Pt₂TlS₃ (space group P3̄m1), (0001) in-plane biaxial strain of +0.75%
functional: DFT (PBE)
cell length a: 7.256 Å
lattice parameter c: 6.174 Å
mass density: 8.148 g/cm^3
nearest-neighbor distance averaged over all atoms: 2.492 Å
min. S–1NN distance: 2.363 Å
longest S–X distance (X = first-shell neighbor): 2.425 Å

SrNi₂B₂O₆ (space group I4/mcm)
functional: PBE+U
cell length a: 9.219 Å
lattice parameter c: 6.564 Å

ordered SnS₀.₇₅Se₁.₂₅ (space group Cm), (010) in-plane biaxial strain of -3%
functional: rev-vdW-DF2
cell length a: 24.18 Å
lattice parameter b: 3.862 Å
lattice parameter c: 6.378 Å
mass density: 5.581 g/cm^3
nearest-neighbor distance averaged over all atoms: 2.626 Å
min. S–1NN distance: 2.573 Å

tetragonal PbTiO₃ (space group P4mm), pressure: 4 GPa
functional: DFT (PBE)
cell length a: 3.896 Å
mass density: 7.927 g/cm^3
nearest-neighbor distance averaged over all atoms: 2.010 Å
min. Ti–1NN distance: 1.783 Å
longest Ti–X distance (X = first-shell neighbor): 1.783 Å
volume change: -9.650 %
experiment: PbTiO3 (P4mm) at ambient pressure: density 7.94 g/cm³; PbTiO3 (tetragonal perovskite (E2_1), P4mm) at ambient pressure: a = 3.9, c = 4.14 Å

W₃Ge₂Si₄ (space group Cm), pressure: 2 GPa
functional: r2SCAN meta-GGA
cell length a: 8.544 Å
lattice parameter b: 3.239 Å
lattice parameter c: 9.730 Å
mass density: 10.79 g/cm^3
nearest-neighbor distance averaged over all atoms: 2.599 Å
min. Si–1NN distance: 2.583 Å

Ni₇SnO₁₂ (space group R3̄)
functional: PBE+U
cell length a: 10.32 Å
lattice parameter c: 6.248 Å

Pb₂TiSnO₆ (space group P4mm), -0.5% [001] uniaxial strain
functional: DFT (PBEsol)
cell length a: 3.998 Å
lattice parameter c: 8.134 Å
mass density: 8.645 g/cm^3
nearest-neighbor distance averaged over all atoms: 2.081 Å
min. O–1NN distance: 1.819 Å
longest O–X distance (X = first-shell neighbor): 2.083 Å

kesterite-type Cu₂ZnSnSe₄
functional: r2SCAN meta-GGA
cell length a: 5.700 Å
lattice parameter c: 11.39 Å
mass density: 5.630 g/cm^3
nearest-neighbor distance averaged over all atoms: 2.441 Å
min. Sn–1NN distance: 2.584 Å
longest Sn–X distance (X = first-shell neighbor): 2.584 Å
experiment: a = 5.68 Å (kesterite), density 5.68 g/cm³ (tetragonal, experimental)

B₃N₂P (space group P3m1)
functional: r2SCAN meta-GGA
cell length a: 2.782 Å
lattice parameter c: 13.76 Å
mass density: 3.290 g/cm^3
nearest-neighbor distance averaged over all atoms: 1.624 Å

CsKMgSe₂ (space group P4̄m2), pressure: 3 GPa
functional: r2SCAN meta-GGA
cell length a: 4.694 Å
lattice parameter c: 7.071 Å
mass density: 3.775 g/cm^3
nearest-neighbor distance averaged over all atoms: 2.906 Å
min. K–1NN distance: 3.274 Å
longest K–X distance (X = first-shell neighbor): 3.319 Å

AgF2, sheet
functional: r2SCAN meta-GGA
remark: doubtful
cell length a: 3.811 Å

CdS (space group P6₃/mmc), (112̄0) in-plane biaxial strain of +2%
functional: DFT (PBE)
cell length a: 3.917 Å
lattice parameter c: 6.602 Å
mass density: 5.585 g/cm^3
nearest-neighbor distance averaged over all atoms: 2.757 Å
min. Cd–1NN distance: 2.757 Å
longest Cd–X distance (X = first-shell neighbor): 2.830 Å
experiment: unstrained CdS (greenockite, P63mc): density 4.824 g/cm³ (calculated from cell, X-ray cell)

VMoCo₂Si₂ (space group P4̄m2), pressure: 6 GPa
functional: DFT (PBE)
cell length a: 3.839 Å
lattice parameter c: 5.436 Å
mass density: 6.653 g/cm^3
nearest-neighbor distance averaged over all atoms: 2.347 Å
min. V–1NN distance: 2.339 Å
longest V–X distance (X = first-shell neighbor): 2.339 Å

Ti₁₀FeSb₅ (space group I422)
functional: DFT (PBE)
cell length a: 10.50 Å
lattice parameter c: 5.232 Å

SnSSe (space group P2/m), +2% uniaxial strain along [001]
functional: PBE+D3(BJ)
cell length a: 5.876 Å
lattice parameter b: 3.743 Å
lattice parameter c: 6.621 Å
mass density: 5.239 g/cm^3
nearest-neighbor distance averaged over all atoms: 2.645 Å
min. Se–1NN distance: 2.707 Å

CsCu2I3 (space group Cmcm), +2.25% biaxial strain in the (010) plane
functional: r2SCAN meta-GGA
cell length a: 11.68 Å
lattice parameter b: 13.51 Å
lattice parameter c: 5.635 Å
mass density: 4.785 g/cm^3
nearest-neighbor distance averaged over all atoms: 2.843 Å
min. Cs–1NN distance: 3.941 Å
experiment: CsCu2I3 (Cmcm): a = 10.548, b = 13.172, c = 6.097 Å (diffraction, on the paper's own axes); unstrained CsCu2I3 (Cmcm): density 5.01 g/cm³ (single crystal)

HfSSe (space group P3m1), -0.5% biaxial strain in the (0001) plane
functional: PBE+D3(BJ)
cell length a: 3.638 Å
lattice parameter c: 5.936 Å
mass density: 7.067 g/cm^3
nearest-neighbor distance averaged over all atoms: 2.575 Å
min. Hf–1NN distance: 2.530 Å
longest Hf–X distance (X = first-shell neighbor): 2.664 Å

ordered InP₀.₅Sb₀.₅ (space group P3m1), (0001) in-plane biaxial strain of +0.5%
functional: DFT-LDA
cell length a: 4.351 Å
lattice parameter c: 7.141 Å
mass density: 5.422 g/cm^3
nearest-neighbor distance averaged over all atoms: 2.605 Å
min. Sb–1NN distance: 2.735 Å
longest Sb–X distance (X = first-shell neighbor): 2.799 Å

ordered GaTe₀.₅Se₀.₅ (space group P3m1), (0001) in-plane biaxial strain of +0.8%
functional: r²SCAN+D3(BJ)
cell length a: 3.951 Å
lattice parameter c: 32.73 Å
mass density: 5.193 g/cm^3
nearest-neighbor distance averaged over all atoms: 2.501 Å
min. Ga–1NN distance: 2.418 Å
longest Ga–X distance (X = first-shell neighbor): 2.632 Å

Ga₈P₃NAs₄ (space group R3m)
functional: DFT (PBEsol)
cell length a: 7.681 Å
lattice parameter c: 18.87 Å
mass density: 4.982 g/cm^3
nearest-neighbor distance averaged over all atoms: 2.263 Å
min. As–1NN distance: 2.377 Å
longest As–X distance (X = first-shell neighbor): 2.475 Å

NbTa₅IrPt (space group Pmm2), (100) in-plane biaxial strain of +2%
functional: r2SCAN meta-GGA
cell length a: 5.111 Å
lattice parameter b: 5.269 Å
lattice parameter c: 5.240 Å
mass density: 16.30 g/cm^3
nearest-neighbor distance averaged over all atoms: 2.660 Å
min. Ta–1NN distance: 2.549 Å

ordered Zr₀.₅Ti₀.₅O₂ (space group P2₁2₁2)
functional: DFT (PBE)
cell length a: 4.766 Å
lattice parameter b: 5.132 Å
lattice parameter c: 5.704 Å
mass density: 4.835 g/cm^3
nearest-neighbor distance averaged over all atoms: 1.967 Å
min. Zr–1NN distance: 2.035 Å
experiment: Zr0.5Ti0.5O2 (orthorhombic, Pbcn): density 5.15 g/cm³ (theoretical density from unit cell)

FeB (space group Pnma), nonmagnetic calculation
functional: DFT (PBEsol)
cell length a: 5.124 Å
lattice parameter b: 3.087 Å
lattice parameter c: 3.860 Å
mass density: 7.251 g/cm^3
nearest-neighbor distance averaged over all atoms: 1.958 Å
experiment: FeB (Pnma): a = 5.51, b = 2.95, c = 4.06 Å (powder, room-temperature XRD, on the paper's own axes), density 6.75 g/cm³

TiRuPt₂Si₈ (space group P2/m), pressure: 4 GPa
functional: r2SCAN meta-GGA
cell length a: 6.482 Å
lattice parameter b: 3.817 Å
lattice parameter c: 7.739 Å
mass density: 6.891 g/cm^3
nearest-neighbor distance averaged over all atoms: 2.473 Å
average distance from the Pt site to its 8 nearest neighbors: 2.488 Å

Zn8S7Se (space group P3m1), +1.5% biaxial strain in the (0001) plane
functional: DFT (PBE)
cell length a: 3.929 Å
lattice parameter c: 25.10 Å
mass density: 4.090 g/cm^3
nearest-neighbor distance averaged over all atoms: 2.367 Å
min. Zn–1NN distance: 2.352 Å
longest Zn–X distance (X = first-shell neighbor): 2.478 Å

Ba₃SrNb₂O₉ (space group P6₃/mmc)
functional: r2SCAN meta-GGA
cell length a: 6.021 Å
lattice parameter c: 15.90 Å
mass density: 5.518 g/cm^3
nearest-neighbor distance averaged over all atoms: 2.158 Å
min. Sr–1NN distance: 2.433 Å
longest Sr–X distance (X = first-shell neighbor): 2.433 Å
experiment: a = 6.064, c = 15.38 Å (diffraction)

NbW2MoSe8 (space group Pmm2), -3.6% uniaxial strain along [001]
functional: PBE+D3(BJ)
cell length a: 3.344 Å
lattice parameter b: 12.68 Å
lattice parameter c: 5.535 Å
mass density: 8.404 g/cm^3
nearest-neighbor distance averaged over all atoms: 2.519 Å
min. W–1NN distance: 2.509 Å

Sr₄Mn₂Fe₇O₁₇ (space group P1)
functional: PBE+U
cell length a: 6.161 Å
lattice parameter b: 6.189 Å
lattice parameter c: 11.95 Å

Ge₄SSe₂Te (space group Pm), +0.75% [100] uniaxial strain
functional: r²SCAN+rVV10
cell length a: 4.604 Å
lattice parameter b: 3.839 Å
lattice parameter c: 11.03 Å
mass density: 5.179 g/cm^3
nearest-neighbor distance averaged over all atoms: 2.527 Å
min. Se–1NN distance: 2.553 Å

AgCu₇O₄ (space group P2/m)
functional: DFT (PBEsol)
cell length a: 4.294 Å
lattice parameter b: 5.730 Å
lattice parameter c: 6.488 Å
mass density: 6.500 g/cm^3
nearest-neighbor distance averaged over all atoms: 1.856 Å
cell angle beta (conventional cell): 99.28 degrees

AlAsO4 (space group I-4), +1.6% biaxial strain in the (001) plane
functional: DFT (PBEsol)
cell length a: 5.204 Å
lattice parameter c: 7.478 Å
mass density: 2.721 g/cm^3
nearest-neighbor distance averaged over all atoms: 1.706 Å
min. O–1NN distance: 1.696 Å
longest O–X distance (X = first-shell neighbor): 1.757 Å
experiment: unstrained AlAsO4 (trigonal, P3121): density 3.25 g/cm³ (298 K)

TiNiSi₂ (space group P4/mmm)
functional: DFT (PBEsol)
cell length a: 3.771 Å
lattice parameter c: 3.496 Å
mass density: 5.435 g/cm^3
nearest-neighbor distance averaged over all atoms: 2.571 Å
min. Ni–1NN distance: 2.571 Å
longest Ni–X distance (X = first-shell neighbor): 2.667 Å